{"formula": "silica", "sg": "#33", "case": "ε_[001] = +0.8%, uniaxial", "xc": "GGA-PBEsol", "remark": "without LO-TO splitting", "ω_max(Γ) [cm^-1]": 1178, "measured": "unstrained SiO2 (rutile (stishovite), P42/mnm): highest zone-centre phonon = 967 cm⁻¹ (Raman scattering)"}
{"formula": "MgZnW₂O₈", "sg": "#3", "xc": "PET-OMAD-S+D3(BJ) (machine-learned potential)", "remark": "without LO-TO splitting", "ω_max(Γ) [cm^-1]": 899}
{"formula": "ordered Cd₀.₅Hg₀.₅Se", "sg": "#115", "case": "+1% (001) biaxial strain", "xc": "SevenNet-l3i5+D3(BJ) (machine-learned potential)", "remark": "without LO-TO splitting", "ω_max(Γ) [cm^-1]": 182}
{"formula": "MnCoPd₃Fe₃", "sg": "#25", "xc": "SevenNet-l3i5 (machine-learned potential)", "remark": "without LO-TO splitting", "ω_max(Γ) [cm^-1]": 295}
{"formula": "Co₂Pt₂VGe", "sg": "#187", "xc": "MACE-MPA-0 (machine-learned potential)", "remark": "without LO-TO splitting", "ω_max(Γ) [cm^-1]": 236}
{"formula": "PtNi₃Ge₂Si₂", "sg": "#6", "xc": "SevenNet-0 (machine-learned potential)", "remark": "without LO-TO splitting", "ω_max(Γ) [cm^-1]": 371}
{"formula": "RbCl", "sg": "Pm-3m", "case": "+2.4% uniaxial strain along [110]", "xc": "SevenNet-l3i5 (machine-learned potential)", "remark": "without LO-TO splitting", "ω_max(Γ) [cm^-1]": 94, "measured": "RbCl (Fm-3m): highest zone-centre phonon = 118 cm⁻¹ (film, far-infrared transmission)"}
{"formula": "AgGaSSe", "case": "two-dimensional (2D) nanosheet", "xc": "GGA-PBE", "remark": "without LO-TO splitting", "ω_max(Γ) [cm^-1]": 295}
{"formula": "TlInBi₂", "sg": "#123", "xc": "PET-MAD-S 1.6 (machine-learned potential)", "remark": "without LO-TO splitting", "ω_max(Γ) [cm^-1]": 81}
{"formula": "anti-CdCl2-type cesium oxide", "xc": "GGA-PBEsol", "remark": "without LO-TO splitting", "ω_max(Γ) [cm^-1]": 287}
{"formula": "wurtzite InN", "sg": "P63mc", "xc": "TPSS", "remark": "without LO-TO splitting", "ω_max(Γ) [cm^-1]": 550, "measured": "InN (F-43m): highest zone-centre phonon = 457 cm⁻¹ (film, Raman scattering)"}
{"formula": "YTl₂GaSe₄", "sg": "#10", "xc": "PET-OMat-S (machine-learned potential)", "remark": "without LO-TO splitting", "ω_max(Γ) [cm^-1]": 194}